Simulation summary

At the EAM (force field) level, CoCuNi (space group P3m1) shows a stiffness matrix element C44 of 60.08 GPa, a Voigt-Reuss-Hill Poisson ratio ν_VRH of 0.303, a longitudinal sound speed in the polycrystalline material of 5.284 km s⁻¹, a polycrystalline transverse sound velocity of 2.811 km s⁻¹ and a Debye temperature (elastic) of 417.3 K.
According to PBE+D3(BJ), InGaS2 (space group P-6m2) has a V/N of 23.9 Å³/atom.
According to GFN1-xTB (tight binding), wurtzite CuCl (space group P6_3mc, hexagonal) has a V/N of 20.9 Å³/atom. In experiments on CuCl (P63mc), the volume is 21.25 Å³/atom (diffraction).
According to rSCAN, CoNi3 (space group P4/mmm) (remark: doubtful: it includes the strain energy of another functional's geometry) has an enthalpy of formation of 0.08 eV per atom.
At the MACE-MPA-0 (machine-learned potential) level, tetragonal Cd2Zn2O3S (space group P4/mmm, tetragonal) shows an enthalpy of formation of -0.98 eV per atom.
According to r2SCAN+D3(BJ), trigonal ReMoSTe3 (space group P3m1, trigonal) (at 2 GPa) has an electronic density of states near the Fermi level (within about 0.2 eV) of 0.539 states/eV per atom.
At the PBE level, monoclinic NbTaZrN3 (space group C2, monoclinic) shows an electronic density of states near the Fermi level (within about 0.4 eV) of 0.386 states/eV per atom.
At the PBEsol level, TiIr2NiSi4 (space group Pm) shows a cell parameter a of 4.781 Å, a unit-cell edge length b of 3.762 Å, a cell parameter along the c axis of 6.196 Å, a calculated density of 9.113 g/cm^3, an average nearest-neighbor distance of 2.335 Å and an angle between the a and c axes of the conventional cell of 99.36 degrees.
At the non-SCC DFTB (tight binding) level, orthorhombic tridymite (SiO2) (space group C222_1, orthorhombic) (under biaxial strain of +2.4% in the (001) plane) shows a V/N of 14.6 Å³/atom. Measurements on unstrained SiO2 (C2221) find a volume of 15.08 Å³/atom (diffraction).
According to rVV10, hexagonal HgPbS2 (space group P-6m2, hexagonal) has an enthalpy of formation of -0.17 eV per atom.
At the LDA level, orthorhombic AlSc3N4 (space group Cmmm, orthorhombic) (uniaxial strain ∥ [001]: -1%) shows a distance from Sc to its farthest first-shell neighbor of 2.223 Å and a ⟨ε⊥⟩ of 0.216 %.
According to MACE-MPA-0 (machine-learned potential), W3Pt2Si4 (space group C2/m) (remark: without LO-TO splitting) has a highest Γ-point phonon frequency of 344 cm-1.
At the HSE06 level, rhombohedral HfSrO3 (space group R3m, rhombohedral) shows a calculated energy gap of 5.27 eV. When HfSrO3 (cubic perovskite, Pm-3m) is measured, the band gap is 6.1 eV.
According to PBE, a sheet of BiSb3S6 (+1% in-plane uniaxial strain perpendicular to the shortest lattice vector) has an average electron effective mass of 0.54 m_0.
According to PBE, ScGaN2 (space group R-3m) has a cell parameter a of 3.142 Å, a cell parameter along the c axis of 14.95 Å, a calculated density of 5.562 g/cm^3, an average nearest-neighbor distance of 2.188 Å, a shortest Sc nearest-neighbour distance of 2.226 Å and a distance from Sc to its farthest first-shell neighbor of 2.226 Å.
At the PBE level, MnFe2CoPt2 (space group P2/m) (remark: doubtful) shows an electronic density of states near the Fermi level (within about 0.2 eV) of 0.897 states/eV per atom and a maximum site-projected spin moment of 3.471 Bohr magnetons.
According to MACE-MPA-0 (machine-learned potential), CdVO3 (space group P4mm) has a stiffness matrix element C11 of 97.31 GPa, a stiffness matrix element C12 of 50.92 GPa, a stiffness matrix element C13 of 32.46 GPa, a stiffness matrix element C33 of 49.25 GPa and a stiffness matrix element C44 of -99.89 GPa.
According to PBEsol, cubic Ga2PdLi (space group Fm-3m, cubic) has a softest optical mode frequency at q = 0 (negative if unstable) of 147.4 cm-1.
At the PBE+rVV10L level, orthorhombic SnTi2SrBa2O9 (space group Cmmm, orthorhombic) (remark: doubtful: it includes the strain energy of another functional's geometry) shows an enthalpy of formation of -2.91 eV per atom.
At the PBEsol level, orthorhombic GaIn3AsSb3 (space group Pmm2, orthorhombic) shows a V/N of 31.4 Å³/atom.
At the PBEsol level, monoclinic SrC2N2S2 (space group C2/c, monoclinic) (under biaxial strain of -3% in the (001) plane) shows a hole conductivity effective mass (directional harmonic mean) of 1.779 m_0, a strain energy of 6.547 meV per atom and an average in-plane stress (σxx + σyy)/2 (tensile > 0) of -1.870 GPa.
According to PET-MAD-S 1.6+D3(BJ) (machine-learned potential), monoclinic Bi2Sb2Se3Te3 (space group Cm, monoclinic) (at 4.5 GPa) has a softest optical mode frequency at q = 0 (negative if unstable) of 35.97 cm-1.
According to r2SCAN, tetragonal GaZn4Ni5 (space group P4/m, tetragonal) (uniaxial strain ∥ [001]: -2.4%) has a V/N of 11.6 Å³/atom.
According to PBE, monoclinic ZrHf6N7 (space group C2/m, monoclinic) (under biaxial strain of +0.8% in the (001) plane) has a V/N of 11.9 Å³/atom.